When Cs3CrO4F (I4/mcm, No. 140) is calculated with DFT (r2SCAN), the volume is 21.9 Å³ per atom.
We ran DFT (r2SCAN) on BaSrNi2O4 (C2/m, No. 12) and found that its volume is 15.3 Å³ per atom.
When CsAgRe2O8 (P-3m1) is calculated with hybrid DFT (HSE06), the volume is 22.7 Å³ per atom.
When Cs3PO3S (Pnma, No. 62) is calculated with DFT (r2SCAN), the volume is 25.0 Å³ per atom.
We ran DFT (r2SCAN) on CuMoS2 (Pc, No. 7) and found that its volume is 16.6 Å³ per atom.
We ran DFT (r2SCAN) on MnSb2Te4 (R-3m, No. 166) and found that its volume is 31.6 Å³ per atom.
When ThSbAs (P4/nmm, No. 129) is calculated with DFT (PBE), the volume is 26.7 Å³ per atom.
When BaAuSnGe2 (I4mm, No. 107) is calculated with DFT (r2SCAN), the volume is 24.8 Å³ per atom.
When Mn2FeSe3 (P6_3/mcm, No. 193) is calculated with r2SCAN+rVV10, the volume is 18.9 Å³ per atom.
When InU2Se6 (Immm) is calculated with DFT (r2SCAN), the volume is 27.4 Å³ per atom.
When AgBaYS3 (Cmcm, No. 63) is calculated with DFT (PBE), the volume is 24.6 Å³ per atom.
We ran DFT (r2SCAN) on Ca2MgMn2As2O2 (R-3m, No. 166) and found that its volume is 16.0 Å³ per atom.
When Ca2CO4 (Fddd, No. 70) is calculated with r2SCAN+rVV10, the volume is 11.4 Å³ per atom. Experimentally, Ca2CO4 (Pnma) has a volume of 9.22 Å³/atom (diffraction).
We ran DFT (r2SCAN) on BaMg(CO3)2 (R3m, No. 160) and found that its volume is 13.2 Å³ per atom. Measurements on BaMg(CO3)2 (R32) find a volume of 12.19 Å³/atom (diffraction).
We ran hybrid DFT (HSE06) on LiPbOCl (C2/m, No. 12) and found that its volume is 20.7 Å³ per atom.
When Cs2MnCl6 (Fm-3m, No. 225) is calculated with r2SCAN+U+rVV10, the volume is 28.6 Å³ per atom.
When CeCrFeB6 (Imm2, No. 44) is calculated with DFT (r2SCAN), the volume is 9.1 Å³ per atom.
When BiHgScS4 (C2/m, No. 12) is calculated with DFT (r2SCAN), the volume is 23.5 Å³ per atom.
When Na2Tl5In (I4/mmm, No. 139) is calculated with DFT (r2SCAN), the volume is 27.5 Å³ per atom.
We ran r2SCAN+rVV10 on CuCrO(AsO4) (C2/c, No. 15) and found that its volume is 11.5 Å³ per atom.
When ZrTi2O3 (P-62m, No. 189) is calculated with DFT (PBE), the volume is 11.2 Å³ per atom.
We ran r2SCAN+rVV10 on MgCdI4 (Cm, No. 8) and found that its volume is 42.8 Å³ per atom.
When La2ZrO5 (C2/m) is calculated with DFT (PBE), the volume is 16.6 Å³ per atom.
When Si7B (I-42m, No. 121) is calculated with DFT (PBE), the volume is 18.2 Å³ per atom.
We ran DFT (r2SCAN) on Si5O(PO4)6 (R-3, No. 148) and found that its volume is 12.0 Å³ per atom.
When CaAl2O4 (Fd-3m) is calculated with DFT (r2SCAN), the volume is 10.8 Å³ per atom. In the lab, CaAl2O4 (P21/c) shows a volume of 12.76 Å³/atom (diffraction).
We ran DFT (PBE) on Ti2Nb7Ga (P4/mmm, No. 123) and found that its volume is 17.6 Å³ per atom.
When Rb3Mn2F9 (C2) is calculated with r2SCAN+U+rVV10, the volume is 15.8 Å³ per atom.
When beta-GaSe is calculated with r2SCAN+rVV10, the volume is 24.6 Å³ per atom. Measurements on GaSe (P63/mmc) find a volume of 24.24 Å³/atom (diffraction).
We ran DFT (PBE) on Sr2FeH6 (Fm-3m, No. 225) and found that its volume is 11.4 Å³ per atom.
We ran DFT (r2SCAN) on Ti3Pb (P6_3/mmc, No. 194) (no spin) and found that its volume is 18.4 Å³ per atom.
When KAsO3 (P212121) is calculated with DFT (r2SCAN), the volume is 17.6 Å³ per atom. When KAsO3 (P21/c) is measured, the volume is 17.39 Å³/atom (300 K, diffraction).